DFT results

monoclinic Pb2ScNbO6 (lead scandium niobate) (space group C2/m) by HSE06 => calculated electronic band gap 3.41 eV [measured: Pb2ScNbO6 (alloy, Pm-3m): band gap = 3.2 eV (optical absorption edge)]
trigonal Ge5SnS5Te (space group P3m1) by LDA => calculated electronic band gap 0.00 eV
orthorhombic Ba3SnF2 (space group Cmcm), 1 GPa by LDA => calculated electronic band gap 0.76 eV
trigonal MnRh3Ga2 (space group P-3m1), spiral magnetic structure, 90° turn angle by PBEsol => calculated electronic band gap 0.00 eV
cubic IrBiSe (space group P213), +1.6% axial strain along [111] at fixed cross-section by DD-r2SCANH => calculated electronic band gap 0.93 eV
monoclinic CaSc2TiP4 (space group P2/m) by HSE06 => calculated electronic band gap 0.00 eV
rhombohedral LaAlSe3 (space group R-3c) by PBEsol+D3 => calculated electronic band gap 0.70 eV
Al2PAs (space group R3m), -0.8% biaxial strain in the (10-10) plane by GW (G₀W₀@r2SCAN) => calculated electronic band gap 2.16 eV
rhombohedral Fe3Ni4 (space group R3) by r2SCAN+rVV10 => calculated electronic band gap 0.00 eV
Hf2WAl2Ga (space group C2/m) by HSE06 => calculated electronic band gap 0.00 eV
orthorhombic CO2 (carbon dioxide) (space group Cmce) by evGW0@PBEsol => calculated electronic band gap 10.85 eV
trigonal S (sulfur) (space group P3221), (11-20)-plane biaxial strain: +4.5%, cell clamped out of plane by HSE06+D3 => calculated electronic band gap 2.93 eV [measured: unstrained S (Fddd): band gap = 2.6 eV (300 K)]